Benchmark for Ba2Cu7(AsO4)6 (P-1)

Volume
- measured: 12.82 Å³/atom (diffraction)
- calculated, DFT (r2SCAN): 12.88 Å³/atom
- calculated, r2SCAN+U: 12.89 Å³/atom